Calculated properties

DFT (r2SCAN) run on YCoGa5 (space group P4/mmm) finished: ρ_calc = 6.957 g/cm³, mean nearest-neighbour (NN) spacing = 2.594 Å, a = 4.186 Å, cell length c = 6.761 Å, average Y-site bond length (14 nearest neighbors) = 3.027 Å; vs measured: a = 4.213, c = 6.793 Å (HoCoGa5-type tetragonal, single crystal, 296 K, single-crystal X-ray diffraction)
r2SCAN+rVV10 run on HfMoS2Te2 (space group P-6m2) finished: ρ_calc = 6.906 g/cm³, mean nearest-neighbour (NN) spacing = 2.642 Å, a = 3.528 Å, cell length c = 13.24 Å, average Hf-site bond length (6 nearest neighbors) = 2.560 Å
hybrid DFT (HSE06) run on Na2Li2HfS2O2 (space group C2/m) finished: ρ_calc = 4.162 g/cm³, mean nearest-neighbour (NN) spacing = 2.183 Å, a = 11.92 Å, b lattice parameter = 3.365 Å, cell length c = 8.280 Å, angle between the a and c axes of the conventional cell = 126.5 deg
r2SCAN+D3(BJ) run on Re2SSe3 (space group P3m1) finished: ρ_calc = 8.840 g/cm³, mean nearest-neighbour (NN) spacing = 2.467 Å, a = 3.361 Å, cell length c = 12.31 Å, average Re-site bond length (6 nearest neighbors) = 2.478 Å
r2SCAN+D3(BJ) run on C10H12Sb2O4 (space group P-1) finished: ρ_calc = 2.247 g/cm³, mean nearest-neighbour (NN) spacing = 1.276 Å, a = 5.941 Å, b lattice parameter = 6.674 Å, cell length c = 8.641 Å, average Sb-site bond length (2 nearest neighbors) = 1.706 Å
DFT (r2SCAN) run on CdO (space group Fm-3m), +0.8% biaxial strain in the (001) plane finished: ρ_calc = 8.023 g/cm³, mean nearest-neighbour (NN) spacing = 2.344 Å, shortest O–neighbor distance in the first coordination shell = 2.344 Å, maximum distance from O to its first-shell neighbors = 2.381 Å, lattice strain Δd/d0 of the (001) planes = -0.773 %; vs measured: unstrained CdO (Fm-3m): density 8.15 g/cm³ (293 K, crystalline)
DFT (r2SCAN) run on MgBeCd4Se6 (space group P3m1) finished: ρ_calc = 4.986 g/cm³, mean nearest-neighbour (NN) spacing = 2.537 Å, a = 4.203 Å, cell length c = 20.82 Å, average Cd-site bond length (4 nearest neighbors) = 2.631 Å
DFT (r2SCAN) run on CoPdSi (space group P4/nmm) finished: ρ_calc = 7.929 g/cm³, mean nearest-neighbour (NN) spacing = 2.328 Å, a = 3.863 Å, cell length c = 5.429 Å, average Co-site bond length (4 nearest neighbors) = 2.253 Å
DFT (r2SCAN) run on TaMo3 (space group Immm) finished: ρ_calc = 12.02 g/cm³, mean nearest-neighbour (NN) spacing = 2.740 Å, a = 3.187 Å, b lattice parameter = 4.508 Å, cell length c = 9.022 Å, average Ta-site bond length (14 nearest neighbors) = 2.945 Å
DFT (r2SCAN) run on NbW2AlC2 (space group P63/mmc) finished: ρ_calc = 11.18 g/cm³, mean nearest-neighbour (NN) spacing = 2.247 Å, a = 3.057 Å, cell length c = 18.78 Å, average Nb-site bond length (6 nearest neighbors) = 2.222 Å
DFT (r2SCAN) run on TaNb7 (space group Immm) finished: ρ_calc = 9.575 g/cm³, mean nearest-neighbour (NN) spacing = 2.854 Å, a = 3.303 Å, b lattice parameter = 4.670 Å, cell length c = 18.69 Å, average first-shell bond length around the Nb site = 2.938 Å
DFT (PBEsol) run on LaNi4Sb2 (space group R-3m) finished: ρ_calc = 8.552 g/cm³, mean nearest-neighbour (NN) spacing = 2.586 Å, a = 4.183 Å, cell length c = 23.73 Å, average La-site bond length (14 nearest neighbors) = 3.395 Å
DFT (r2SCAN) run on A15 Mo3Pt (space group Pm-3n), -1% isotropic strain within the (001) plane finished: ρ_calc = 13.08 g/cm³, mean nearest-neighbour (NN) spacing = 2.548 Å, shortest Mo–neighbor distance in the first coordination shell = 2.457 Å, maximum distance from Mo to its first-shell neighbors = 3.065 Å, lattice strain Δd/d0 of the (001) planes = 0.693 %
DFT (PBEsol) run on zinc blende aluminum arsenide (space group F-43m), -2% isotropic strain within the (001) plane finished: ρ_calc = 3.769 g/cm³, mean nearest-neighbour (NN) spacing = 2.444 Å, shortest As–neighbor distance in the first coordination shell = 2.444 Å, maximum distance from As to its first-shell neighbors = 2.444 Å, lattice strain Δd/d0 of the (001) planes = 1.975 %; vs measured: unstrained AlAs (cubic, F-43m): density 3.76 g/cm³ (300 K)
r2SCAN+D3(BJ) run on C15H10Te2 (space group P-1) finished: ρ_calc = 2.341 g/cm³, mean nearest-neighbour (NN) spacing = 1.237 Å, a = 4.305 Å, b lattice parameter = 9.778 Å, cell length c = 15.14 Å, average first-shell bond length around the Te site = 1.854 Å
DFT (PBEsol) run on La4Pb3 (space group R-3) finished: ρ_calc = 8.476 g/cm³, mean nearest-neighbour (NN) spacing = 3.263 Å, a = 13.90 Å, cell length c = 8.275 Å, average Pb-site bond length (10 nearest neighbors) = 3.539 Å
DFT (r2SCAN) run on Cs2SnCl6 (cesium hexachlorostannate) (space group I4/mmm), P21/c before relaxation finished: ρ_calc = 3.469 g/cm³, mean nearest-neighbour (NN) spacing = 2.731 Å, a = 7.395 Å, cell length c = 10.46 Å, shortest Sn nearest-neighbor distance = 2.454 Å
DFT (r2SCAN) run on BaSb4O6 (space group P4/mmm) finished: ρ_calc = 6.825 g/cm³, mean nearest-neighbour (NN) spacing = 2.242 Å, a = 4.504 Å, cell length c = 8.642 Å, average first-shell bond length around the Sb site = 2.255 Å
DFT (r2SCAN) run on Zr2PtPd (space group P21/m) finished: ρ_calc = 10.53 g/cm³, mean nearest-neighbour (NN) spacing = 2.790 Å, a = 5.478 Å, b lattice parameter = 4.315 Å, cell length c = 6.792 Å, angle between the a and c axes of the conventional cell = 108.1 deg
DFT (r2SCAN) run on Sc3SnP2 (space group P63/mmc) finished: ρ_calc = 4.196 g/cm³, mean nearest-neighbour (NN) spacing = 2.674 Å, a = 3.718 Å, cell length c = 20.86 Å, average P-site bond length (6 nearest neighbors) = 2.612 Å
DFT (PBEsol) run on Ru8Ge (space group I4/mmm) finished: ρ_calc = 12.04 g/cm³, mean nearest-neighbour (NN) spacing = 2.586 Å, a = 8.018 Å, cell length c = 3.780 Å, average Ru-site bond length (12 nearest neighbors) = 2.667 Å
DFT (PBEsol) run on Cu4In2Sn (space group R-3m) finished: ρ_calc = 8.467 g/cm³, mean nearest-neighbour (NN) spacing = 2.647 Å, a = 3.133 Å, cell length c = 41.70 Å, average Cu-site bond length (6 nearest neighbors) = 2.658 Å
r2SCAN+rVV10 run on Pb2Sb2S3Po2 (space group P-3m1) finished: ρ_calc = 7.483 g/cm³, mean nearest-neighbour (NN) spacing = 2.972 Å, a = 4.219 Å, cell length c = 16.87 Å, average Sb-site bond length (6 nearest neighbors) = 2.992 Å
DFT (PBEsol) run on HgBeS2 (space group R3m) finished: ρ_calc = 5.896 g/cm³, mean nearest-neighbour (NN) spacing = 2.193 Å, a = 3.732 Å, cell length c = 19.18 Å, average Be-site bond length (4 nearest neighbors) = 2.188 Å